NiFe (R-3m, rhombohedral) | GGA-PBEsol | net moment: 1.60 μB per atom [experimental value: NiFe (alloy, Fm-3m): saturation moment per atom 1.64 μB (magnetic induction)]
VTiGe2 (Pmmn, orthorhombic), on the lattice of HfTiGe2 | GGA-PBE | net moment: 0.13 μB per atom
RhCo3 (P-6m2, hexagonal), at 20 GPa | LAK | net moment: 0.00 μB per atom
Ca3VO4 (Pm-3m, cubic) | HSEsol | net moment: 0.00 μB per atom
TiRuO4 (P2_1/c, monoclinic) | GGA-PBEsol | net moment: 0.07 μB per atom
HfCrO4 (P2_1/c, monoclinic) | PBE+U | net moment: 0.33 μB per atom
Ru2Co2Cu3Al7 (P4mm, tetragonal), +1.6% biaxial strain in the (001) plane | GGA-PBE | net moment: 0.02 μB per atom
rutile-type vanadium difluoride, +1% biaxial strain in the (001) plane | HSE03 | net moment: 1.00 μB per atom
In2GaFeTe6 (P-6m2) | GGA-PBEsol | net moment: 0.27 μB per atom
MnFe2Pt4Ni5 (Pmmm, orthorhombic) | DFT-LDA | net moment: 1.14 μB per atom
Zn7MnAs4 (P-42m, tetragonal), at 1 GPa | RPBE | net moment: 0.21 μB per atom
MnSe2 (manganese diselenide) (Pa-3, cubic) | GGA-PBEsol | net moment: 0.35 μB per atom [experimental value: MnSe2 (P-3m1): saturation moment per atom 1.3 μB (monolayer, film, approximate, MBE-grown on GaSe-seeded GaAs)]